1. germanium(II) selenide (GeSe), sheet: LAK CBM depth below vacuum 4.04 eV
2. KF (Fm-3m): PW91 Hill shear modulus 17.94 GPa, polycrystalline Young's modulus (Hill) 44.81 GPa, c11 62.81 GPa, c12 13.24 GPa, c44 14.42 GPa [experiment: shear modulus 16.7 GPa (isotropic average of measured elastic constants), Young's modulus 41 GPa, C11 65.6 GPa (NaCl structure, single crystal, 298 K, adiabatic, ultrasonic), C12 15.2 GPa (single crystal, 300 K), C44 12.52 GPa (single crystal, 300 K)]
3. MnAl2B6 (No. 166): MACE-MPA-0 (machine-learned potential) frequency of the lowest Γ-point optical mode (negative values denote imaginary frequencies) 112.3 cm-1
4. CoPt2NiAl4 (No. 6): SevenNet-0 (machine-learned potential) ΔEf -0.76 eV/atom
5. lithium selenoindate (LiInSe2) (No. 156): MACE-MPA-0 (machine-learned potential) cell volume per atom 27.2 Å^3/atom
6. MgZn4S5 (No. 160), +3% (0001) biaxial strain, out-of-plane dimension fixed: DFT (LDA) electron effective mass m* 0.17 m_e
7. Ba4Ti2PtO10 (No. 64), under uniaxial strain of +1% in the [010] direction: DFT-PBEsol cell volume per atom 14.7 Å^3/atom [experiment: unstrained Ba4Ti2PtO10 (Cmce): volume 14.81 Å³/atom (diffraction)]
8. Zr3Ti3C4 (P3m1): DFT-PBEsol (remark: doubtful) average DOS within approximately ±0.2 eV of the Fermi level 0.252 states/eV per atom
9. Ba3SrTe4 (No. 221), under uniaxial strain of +1% in the [110] direction: DFT-PBEsol crystal density 5.156 g/cm3, average distance from each atom to its closest neighbor 3.433 Å, minimum distance from Ba to its nearest neighbors 3.433 Å, largest Ba–ligand distance in the first coordination shell 3.442 Å, average lateral strain -0.313 %
10. silicon(IV) oxide (SiO2) (No. 182), under 2 GPa: MACE-MPA-0 (machine-learned potential) frequency of the lowest Γ-point optical mode (negative values denote imaginary frequencies) -34.50 cm-1
11. MnFeCo3Ni3 (No. 47): DFT (LDA) unit cell dimension a 3.397 Å, b-axis length 3.470 Å, lattice constant c 6.824 Å, crystal density 9.569 g/cm3, average distance from each atom to its closest neighbor 2.403 Å
12. anhydrous lithium hydroxide (LiOH) (No. 160), -4.5% [0001] uniaxial strain, lateral dimensions fixed: DFT-PBEsol (remark: without LO-TO splitting) maximum zone-center phonon frequency (no LO-TO splitting) 3551 cm-1 [experiment: unstrained LiOH (P4/nmm): highest zone-centre phonon 3678 cm⁻¹ (powder, infrared absorption)]
13. BiIn2GaSe6 (R3), +3.6% shear strain between [11-20] and [0001]: DFT-PBE electron effective mass m* 0.24 m_e
14. Ru3ZrN4 (No. 12): PET-MAD-S 1.6 (machine-learned potential) (remark: without LO-TO splitting) maximum zone-center phonon frequency (no LO-TO splitting) 634 cm-1
15. CrMo3O12 (No. 6): rev-vdW-DF2 cell volume per atom 12.5 Å^3/atom
16. W (P63/mmc): DFT-r2SCAN average DOS within approximately ±0.2 eV of the Fermi level 0.910 states/eV per atom
17. TiW3 (No. 12), under uniaxial strain of -1% in the [010] direction: DFT-PBEsol cell volume per atom 15.5 Å^3/atom
18. PdNiSi2 (P21/m), +0.75% biaxial strain in the (001) plane: WC average DOS within approximately ±0.4 eV of the Fermi level 0.291 states/eV per atom
19. RhPd (No. 123), under uniaxial strain of -3.6% in the [110] direction: rVV10 average DOS within approximately ±0.2 eV of the Fermi level 1.835 states/eV per atom, Fermi-surface average of vF 3.402 10⁵ m/s
20. LaTl3 (No. 221), in the LaIn3 lattice: DFT-PBEsol average distance from each atom to its closest neighbor 3.327 Å, mean Tl-site bond distance (CN = 12) 3.327 Å
21. MnP-type iron monoarsenide, biaxially strained by +1.6% in the (001) plane: DFT-PBEsol largest on-site spin moment 0.999 Bohr magnetons, mean in-plane stress (negative in compression) 4.585 GPa [experiment: unstrained FeAs (MnP type, Pnma): ordered moment 0.51 μB (for Fe, double-helix order)]
22. ilmenite-type ZnSnO3 (R-3): DFT-PBE c33 194.3 GPa, c44 18.73 GPa
23. Ga5AlN3Sb3 (No. 6), biaxially strained by -1% in the (010) plane: MACE-MPA-0 (machine-learned potential) cell volume per atom 22.4 Å^3/atom
24. SnSi6C (No. 8): PET-OMat-S (machine-learned potential) Hill shear modulus 52.76 GPa, polycrystalline Young's modulus (Hill) 132.5 GPa, ν (Hill average) 0.256, polycrystalline longitudinal sound velocity 6.971 km s⁻¹, S-wave velocity of the polycrystalline material 3.993 km s⁻¹, Debye temperature derived from elastic moduli 497.0 K